{"formula": "Mn3NiSiO7", "sg": "P63", "xc": "r²SCAN", "largest atomic spin magnetic moment [Bohr magnetons]": 4.170}
{"formula": "MgMn2O4", "sg": "I41/a, No. 88", "xc": "LDA", "remark": "not the ground state", "largest atomic spin magnetic moment [Bohr magnetons]": 3.859}
{"formula": "MnCl2", "sg": "C2/m, No. 12", "case": "(001)-plane biaxial strain: -3.6%", "xc": "r2SCAN+rVV10", "largest atomic spin magnetic moment [Bohr magnetons]": 4.424}
{"formula": "Na4RuIrO6", "sg": "C2", "case": "+0.5% uniaxial strain along [100]", "xc": "GGA-PBEsol", "largest atomic spin magnetic moment [Bohr magnetons]": 1.498, "energy difference ΔE with respect to the unstrained lattice [meV/atom]": 0.108, "uniaxial normal stress (compression negative) [GPa]": 0.795}
{"formula": "V4B6O15", "sg": "R3, No. 146", "xc": "r²SCAN", "largest atomic spin magnetic moment [Bohr magnetons]": 1.830}
{"formula": "Cu2CoO3", "sg": "P21/m, No. 11", "xc": "PBE+U", "largest atomic spin magnetic moment [Bohr magnetons]": 2.680}
{"formula": "Sb2AlFeO6", "sg": "Pmm2", "case": "on the lattice of Sb2RuFeO6", "xc": "GGA-PBEsol", "largest atomic spin magnetic moment [Bohr magnetons]": 3.877}
{"formula": "LiMnPO4", "sg": "Pnma, No. 62", "xc": "GGA-PBE", "largest atomic spin magnetic moment [Bohr magnetons]": 4.527, "measured": "ordered moment 4.29 μB (olivine, for Mn)"}
{"formula": "Na4FeO3", "sg": "Cc, No. 9", "case": "under uniaxial strain of +2% in the [001] direction, other dimensions fixed", "xc": "r²SCAN", "largest atomic spin magnetic moment [Bohr magnetons]": 3.497, "energy difference ΔE with respect to the unstrained lattice [meV/atom]": 1.470, "uniaxial normal stress (compression negative) [GPa]": 1.442}
{"formula": "NiCrO4", "sg": "Cmcm, No. 63", "xc": "GGA-PBEsol", "largest atomic spin magnetic moment [Bohr magnetons]": 1.381}
{"formula": "MnTe", "sg": "R-3m, No. 166", "xc": "r²SCAN", "largest atomic spin magnetic moment [Bohr magnetons]": 4.407, "measured": "MnTe (NiAs type, P63/mmc): ordered moment 5 μB (for Mn)"}
{"formula": "Gd3Ir6GeSi2", "sg": "P63/mmc, No. 194", "xc": "PBE+U", "largest atomic spin magnetic moment [Bohr magnetons]": 6.900}